Al3AsSb2 (Imm2) by revPBE+D3(BJ) -> longitudinal sound velocity v_l (polycrystalline) 5.027 km s⁻¹, polycrystalline transverse sound velocity 2.788 km s⁻¹, θ_D from the mean sound velocity 310.3 K
rock-salt PbSe by PET-OMat-S (machine-learned potential) -> longitudinal sound velocity v_l (polycrystalline) 3.027 km s⁻¹, polycrystalline transverse sound velocity 1.686 km s⁻¹, θ_D from the mean sound velocity 179.8 K [experiment: longitudinal speed of sound = 3220 m/s, or 3.22 km/s (NaCl type), transverse speed of sound = 1750 m/s (300 K, ultrasonic pulse-echo), Debye temperature = 144 K]
AuCd3 (Pm-3m) by PET-OMAD-S (machine-learned potential) -> longitudinal sound velocity v_l (polycrystalline) 2.697 km s⁻¹, polycrystalline transverse sound velocity 0.738 km s⁻¹, θ_D from the mean sound velocity 93.87 K
LuTbCr4 (F-43m) by SevenNet-0 (machine-learned potential) -> longitudinal sound velocity v_l (polycrystalline) 3.742 km s⁻¹, polycrystalline transverse sound velocity 1.817 km s⁻¹, θ_D from the mean sound velocity 237.7 K
cubic ZnSe by MACE-MPA-0 (machine-learned potential) -> longitudinal sound velocity v_l (polycrystalline) 4.290 km s⁻¹, polycrystalline transverse sound velocity 2.287 km s⁻¹, θ_D from the mean sound velocity 264.7 K [experiment: longitudinal speed of sound = 4.58 km/s, transverse speed of sound = 2.46 km/s, Debye temperature = 278.5 K (from elastic constants, ultrasonic elastic constants at low temperature)]
Na2CdSi (F-43m) by LDA -> longitudinal sound velocity v_l (polycrystalline) 4.264 km s⁻¹, polycrystalline transverse sound velocity 2.369 km s⁻¹, θ_D from the mean sound velocity 294.0 K
Nb6AlIn (Pm-3) by PET-OMat-S (machine-learned potential) -> longitudinal sound velocity v_l (polycrystalline) 4.588 km s⁻¹, polycrystalline transverse sound velocity 1.541 km s⁻¹, θ_D from the mean sound velocity 197.9 K
Cs2SnBr6 (Fm-3m), on the lattice of Cs2SnI6 by MACE-MPA-0 (machine-learned potential) -> longitudinal sound velocity v_l (polycrystalline) 1.179 km s⁻¹, polycrystalline transverse sound velocity 0.718 km s⁻¹, θ_D from the mean sound velocity 64.84 K
Hf4CoIr3Sb4 (P-43m) by MACE-MPA-0 (machine-learned potential) -> longitudinal sound velocity v_l (polycrystalline) 4.539 km s⁻¹, polycrystalline transverse sound velocity 2.377 km s⁻¹, θ_D from the mean sound velocity 289.2 K
Ru2FePb (Fm-3m) by PET-OMat-S (machine-learned potential) -> longitudinal sound velocity v_l (polycrystalline) 4.750 km s⁻¹, polycrystalline transverse sound velocity 2.293 km s⁻¹, θ_D from the mean sound velocity 305.3 K
W3Mn (Pm-3n) by MACE-MPA-0 (machine-learned potential) -> longitudinal sound velocity v_l (polycrystalline) 3.681 km s⁻¹, polycrystalline transverse sound velocity 2.158 km s⁻¹, θ_D from the mean sound velocity 289.9 K
Ni2MgSn (Fm-3m) by MACE-MPA-0 (machine-learned potential) -> longitudinal sound velocity v_l (polycrystalline) 4.941 km s⁻¹, polycrystalline transverse sound velocity 2.538 km s⁻¹, θ_D from the mean sound velocity 345.9 K
Zr4CoIr3Sb4 (P-43m) by MACE-MPA-0 (machine-learned potential) -> longitudinal sound velocity v_l (polycrystalline) 5.016 km s⁻¹, polycrystalline transverse sound velocity 2.597 km s⁻¹, θ_D from the mean sound velocity 315.7 K
TaNiSi (F-43m) by MACE-MPA-0 (machine-learned potential) -> longitudinal sound velocity v_l (polycrystalline) 5.869 km s⁻¹, polycrystalline transverse sound velocity 2.869 km s⁻¹, θ_D from the mean sound velocity 389.9 K
CsTlBr3 (Pm-3m) by SevenNet-0 (machine-learned potential) -> longitudinal sound velocity v_l (polycrystalline) 2.380 km s⁻¹, polycrystalline transverse sound velocity 1.227 km s⁻¹, θ_D from the mean sound velocity 119.1 K
Lu4PN3 (Pm-3m) by PBE (remark: doubtful) -> longitudinal sound velocity v_l (polycrystalline) 5.184 km s⁻¹, polycrystalline transverse sound velocity 3.194 km s⁻¹, θ_D from the mean sound velocity 420.7 K